r2SCAN+rVV10 predicts that copper antimony disulphide (CuSbS2) [No. 62] (remark: doubtful: it includes the strain energy of another functional's geometry) has a ΔEf of -0.37 eV per atom. As measured, CuSbS2 (Pnma) has a formation enthalpy of -126.9 kJ/mol (powder, 298 K, EMF with a Cu+ solid electrolyte).
SevenNet-l3i5 (machine-learned potential) predicts that Pb4Au [No. 227] has an energy relative to the Ccce phase of 256.5 meV/atom.
DFT (PBE) predicts that ZrLa2PbO6 [No. 14] (remark: doubtful: it includes the strain energy of another functional's geometry) has a ΔEf of -2.86 eV per atom.
DFT (PBE) gives Nb2TaN3 [No. 164] a density of states within about 0.2 eV of the Fermi energy of 0.428 states/eV per atom.
r2SCAN meta-GGA gives CrAuSr2O4 [No. 123] (remark: not the ground state; doubtful: it includes the strain energy of another functional's geometry) a ΔEf of -2.04 eV per atom.
SevenNet-l3i5 (machine-learned potential) gives MoV2TiN4 [No. 156] (9% unlike-species pairs, P3m1 ordering) a V/N of 9.5 Å^3/atom.
PBE+D3(BJ) predicts that MoWSe4 [No. 187] ((0001)-plane biaxial strain: +4.5%) has a lattice parameter a of 3.427 Å, a cell parameter along the c axis of 12.54 Å, a theoretical density of 7.753 g/cm3, an average distance from each atom to its closest neighbor of 2.563 Å, a smallest first-neighbour distance of molybdenum of 2.561 Å and a longest Mo bond length in the first coordination shell of 2.561 Å.
r2SCAN meta-GGA predicts that CdHgTe2 [R3m] has a V/N of 35.4 Å^3/atom.
DFT (PBE) predicts that AlW3 [No. 71] has a V/N of 15.8 Å^3/atom.
DFT (PBE) gives VWC2 [No. 25] (-2.25% biaxial strain in (100), no Poisson relaxation) a density of states within about 0.2 eV of the Fermi energy of 0.700 states/eV per atom, a mean Fermi velocity ⟨vF⟩ of 3.151 10⁵ m/s, an E_strain of 24.90 meV/atom and a mean in-plane normal stress in the tension-positive convention of -18.64 GPa.
DFT (PBEsol) predicts that BiSb [P2/m] (+4.5% shear strain between [001] and [010]) has an E_strain of 3.123 meV/atom and a stress in shear of 0.660 GPa.
DFT (PBEsol) gives CaF2-type nickel disilicide (-1% [001] uniaxial strain) (remark: without LO-TO splitting) a top zone-centre optical mode of 342 cm⁻¹.